First-principles data

Within DFT-LDA, the point defect I$_{Te}$ (site 3 of 3) in Cd$_{4}$ZnSe$_{2}$Te$_{3}$ (space group C2, No. 5) (1 in 9) (remark: doubtful: it includes the strain energy of another functional's geometry) is found to have an energy of substitution of 0.5 eV.
A (010) film of Sc3In2Se6 (about 12 Å thick (on the ordered crystal's own axes)) was studied in HISS+SOC, where its E$_{vac}$ − E$_{F}$ equals 5.3 eV.
The point defect Mn$_{Cd}$ (next to 1 S and 3 Te) in MgCdSTe (space group R3m, No. 160) (1 in 8) was studied in r2SCAN+rVV10, where its calculated widest band gap in the vicinity of the Fermi level equals 0.625 eV and its calculated E$_{LUMO}$ − E$_{HOMO}$ equals 0.625 eV.
Within GGA-PBEsol, the neutral point defect v$_{Mg}$ (site 4 of 4) in Mg$_{4}$Pt$_{5}$Sn$_{6}$ (space group Cm, No. 8) (45-atom cell, from the pure elements) is found to have a formation energy E$_{f}$ of 2.4 eV.
The point defect S$_{P}$ in BaSrAg$_{2}$P$_{2}$ (space group P$\bar{3}$m1, No. 164) (1 in 8) was studied in EV93, where its calculated widest band gap in the vicinity of the Fermi level equals 0.347 eV and its calculated E$_{LUMO}$ − E$_{HOMO}$ equals 0.000 eV.
Within GGA-PBEsol, the Ta$_{2}$Sn (101) surface (space group I4/mmm, No. 139) (9.8 Å film) is found to have a density of states N(E) averaged over approximately E$_{F}$ ± 0.2 eV of 0.930 states/eV per atom.
TiB (space group Cmcm) was studied in HSE06 hybrid DFT, where its density of states N(E) averaged over approximately E$_{F}$ ± 0.2 eV equals 0.349 states/eV per atom and its avg. Fermi velocity v$_{F}$ equals 5.530 10⁵ m/s.
the Sc$_{5}$RhGa$_{4}$ (110) surface (space group P4/mmm, No. 123) (4.7 Å film) was studied in r2SCAN+SOC (remark: doubtful: it includes the strain energy of another functional's geometry), where its surface energy σ equals 1.3 J/m².
the WRu$_{2}$Al (110) surface (space group Fm$\bar{3}$m, No. 225) (6.4 Å film) was studied in GGA-PBEsol, where its E$_{vac}$ − E$_{F}$ equals 4.8 eV.
Within r2SCAN meta-GGA, Au$_{2}$ZnAl$_{2}$ (space group Pmmn, No. 59) is found to have a cell parameter a of 4.336 Å, a b of 4.346 Å, a lattice parameter c of 9.129 Å, a ρ$_{calc}$ of 9.909 g/cm3, a ⟨d$_{NN}$⟩ of 2.614 Å and a shortest interatomic contact of 2.583 Å.
The neutral point defect H$_{i}$ in LaPdGa (space group P$\bar{6}$m2, No. 187) (36-atom cell, from the pure elements) was studied in r2SCAN+SOC (remark: doubtful: it includes the strain energy of another functional's geometry), where its formation energy E$_{f}$ equals -0.3 eV.
NiSn$_{2}$ (space group Fm$\bar{3}$m, No. 225) was studied in HSE06 hybrid DFT (remark: doubtful), where its density of states N(E) averaged over approximately E$_{F}$ ± 0.4 eV equals 0.279 states/eV per atom.
YScIr (space group P31m, No. 157) was studied in r2SCAN+SOC, where its density of states N(E) averaged over approximately E$_{F}$ ± 0.4 eV equals 0.916 states/eV per atom.
Within vdW-DF-cx, a neutral Al-on-Cu antisite in Pt4Cu2Al9 (space group P-1) (30-atom cell, from the pure elements) (remark: doubtful: it includes the strain energy of another functional's geometry) is found to have a formation energy E$_{f}$ of 1.3 eV.
Within DFT-LDA, the (001) surface of Cd3O2Cl2 (space group P21/c) (14.9 Å film) is found to have a calculated direct gap E$_{g}$,dir of 1.501 eV.
Within evGW0@r2SCAN, the point defect Bi$_{Pb}$ in MgPbF$_{6}$ (space group R$\bar{3}$, No. 148) (1 in 4) is found to have a calculated widest band gap in the vicinity of the Fermi level of 4.310 eV and a calculated E$_{LUMO}$ − E$_{HOMO}$ of 3.537 eV.
Within r2SCAN meta-GGA, the (010) surface of Zr2CoS4 (space group Cm) (7.2 Å film) is found to have an EA of 4.2 eV.
The point defect Ag$_{Fe}$ in L12 Fe$_{3}$Pt (space group Pm$\bar{3}$m, No. 221) (1 in 24) was studied in GGA-PBEsol, where its cell parameter a equals 3.689 Å, its doped-site bond distance d$_{avg}$, averaged over the 12 nearest neighbours equals 2.667 Å and its relative variation of the volume per atom equals 1.314 %.
Within mBEEF, δ-TiN is found to have a density of states N(E) averaged over approximately E$_{F}$ ± 0.4 eV of 0.408 states/eV per atom.
Within r2SCAN meta-GGA, the neutral point defect v$_{In}$ in CaAg$_{5}$In (space group I$\bar{4}$m2, No. 119) (28-atom cell, from the pure elements) is found to have a formation energy E$_{f}$ of 1.5 eV.
the Ba$_{2}$OHI (100) surface (space group C2/m, No. 12) (12.2 Å film) was studied in MACE-MPA-0 (machine-learned potential), where its surface energy σ equals 0.3 J/m².
Within HSE06 hybrid DFT, the (001) surface of ScWN3 (space group P21/m) (7.5 Å film) is found to have a surface energy σ of 1.0 J/m².
The point defect Se$_{S}$ (site 1 of 2) in BaTi$_{4}$S$_{8}$ (space group R$\bar{3}$m, No. 166) (12.5% Se) was studied in r2SCAN meta-GGA, where its density of states N(E) averaged over approximately E$_{F}$ ± 0.4 eV equals 0.542 states/eV per atom.
the Heusler ScPd$_{2}$Pb (110) surface (9.3 Å film) was studied in r2SCAN meta-GGA, where its E$_{vac}$ − E$_{F}$ equals 4.0 eV.
Experiment gives Ga (Cmce) a work function of 4.12 eV (photoelectric). the body-centered tetragonal Ga (101) surface (9.5 Å film) was studied in OFR2, where its E$_{vac}$ − E$_{F}$ equals 3.9 eV.
Within HSE06 hybrid DFT, a neutral Mg vacancy (11-fold site) in Mg4Au2Sn (space group R-3m) (28-atom cell) is found to have a density of states N(E) averaged over approximately E$_{F}$ ± 0.4 eV of 0.309 states/eV per atom.
AgAl7 (space group P4/mmm) was studied in GGA-PBEsol (remark: doubtful), where its density of states N(E) averaged over approximately E$_{F}$ ± 0.4 eV equals 0.371 states/eV per atom.
Rb$_{2}$VF$_{2}$Cl$_{4}$ (space group C2/m, No. 12) was studied in GGA-PBEsol, where its lowest ω$_{opt}$(Γ) (< 0 if imaginary) equals 26.95 cm-1.
The (010) surface of Ba2AuN2 (space group C2/c) (6.4 Å film) was studied in HSE06 hybrid DFT (remark: doubtful: it includes the strain energy of another functional's geometry), where its surface energy σ equals 0.4 J/m².
Experiment gives Ru3Sn7 (Im-3m) a band gap of 0 eV (metallic, no gap). Within HSE06 hybrid DFT, Ru$_{3}$Sn$_{7}$ (space group Im$\bar{3}$m, No. 229) (remark: doubtful) is found to have a calculated widest band gap in the vicinity of the Fermi level of 0.230 eV.
Within GGA-PBEsol, the (110) surface of NbPdSi (space group Pnma) (8.1 Å film) is found to have a surface energy σ of 2.5 J/m².
Within MS-PBEl, an atomically thin sheet of WMoS$_{4}$ (space group Pc, No. 7) (2 layers) is found to have an effective mass of electrons of 0.38 m₀.